Simulation summary

MgCd3Zn4O8 (magnesium cadmium zinc oxide) (space group Cm, monoclinic); HSEsol; calculated maximum bandgap in the neighbourhood of the Fermi energy: 1.935 eV; calculated electronic gap between occupied and empty levels: 1.935 eV
ferroelectric LiTaO3 (space group R3c, rhombohedral), Nb(Ta) defect, 1 in 8; HSE06@PBE; calculated maximum bandgap in the neighbourhood of the Fermi energy: 5.532 eV; calculated electronic gap between occupied and empty levels: 5.532 eV; vs expt.: undoped LiTaO3 (R3c): band gap = 4.5 eV (UV absorption edge)
ordered Mg0.5Zn0.5O (space group Cmmm, orthorhombic); PBEsol+U; calculated maximum bandgap in the neighbourhood of the Fermi energy: 2.324 eV; calculated electronic gap between occupied and empty levels: 2.324 eV; vs expt.: Mg0.5Zn0.5O (alloy): band gap = 4.5 eV (film)
Mg2GaAl3O8 (magnesium gallium aluminum oxide) (space group P1, triclinic); r²SCAN+D4; calculated maximum bandgap in the neighbourhood of the Fermi energy: 4.205 eV; calculated electronic gap between occupied and empty levels: 4.205 eV
ordered Sb2S1.5Te1.5, sheet; HSE06@PBE; calculated maximum bandgap in the neighbourhood of the Fermi energy: 1.280 eV; calculated electronic gap between occupied and empty levels: 1.280 eV
ordered NaBr0.25Cl0.75 (space group Pm-3m, cubic), Te(Cl) defect, 1 in 12; PBEsol; calculated maximum bandgap in the neighbourhood of the Fermi energy: 3.092 eV; calculated electronic gap between occupied and empty levels: 0.000 eV
Ge3 N8 Zr3 (space group R-3m, rhombohedral); SCAN; calculated maximum bandgap in the neighbourhood of the Fermi energy: 1.567 eV; calculated electronic gap between occupied and empty levels: 1.567 eV
MgNiO2 (space group R-3m), neutral Mg vacancy, 28-atom cell; PBE0; calculated maximum bandgap in the neighbourhood of the Fermi energy: 3.405 eV; calculated electronic gap between occupied and empty levels: 0.887 eV; net spin magnetisation per cell: 12 μ_B; maximum site-projected spin moment: 1.702 μ_B